Simulation summary

Compound; Symmetry; System; Functional; Remark; Result; observed
Pt3FePdNi3; P4mm; -; r²SCAN; -; net spin moment 0.89 μB/atom; -
ZrFeRhTl; F-43m; -; HSE06; doubtful; calculated lowest direct bandgap 0.320 eV; -
LaZrPt2Ge2; P-3m1; -; MACE-MPA-0 (machine-learned potential); -; lowest optical phonon frequency at Γ (imaginary shown as negative) -64.71 cm⁻¹; -
HfZrMo4O16; C2; under biaxial strain of +0.5% in the (001) plane; HSE06; -; "threshold energy for strong absorption (10 per micrometer) 4.710 eV; R at 589 nm 14.64 %; index of refraction at 589 nm 2.239; imaginary refractive index (589 nm) 0.000; index of refraction at 193 nm 2.343; imaginary refractive index (193 nm) 1.502"; -
C5F3BrOS; P21/c; -; LDA; -; calculated Eg 2.98 eV; -
TaAl2; Fddd; -; r²SCAN; -; calculated Eg 0.00 eV; -
trigonal barium silicide; P-3m1; under biaxial strain of +0.75% in the (11-20) plane; MS1; -; atomic volume 26.0 Å3/atom; unstrained BaSi2 (P-3m1): volume = 25.20 Å³/atom (diffraction)
Sc3IrZn2; I4/mmm; under biaxial strain of +1% in the (001) plane; PET-OMat-S (machine-learned potential); -; atomic volume 18.2 Å3/atom; -
VTaNbN3; P3m1; -; r²SCAN; -; atomic volume 10.1 Å3/atom; -
Sc2FeAl4Sn2; I4/mmm; -; HSE06; -; formation enthalpy -0.35 eV/atom; -
C18H16N2O4; P-1; -; HSE06+D3; -; atomic volume 9.5 Å3/atom; volume = 9.92 Å³/atom (293 K, diffraction)
B6NP5; Pmm2; +1.5% biaxial strain in the (001) plane; HSE06; -; "longest B–X distance (X = first-shell neighbor) 1.979 angstrom; εzz (z normal to the (001) plane) -0.671 %"; -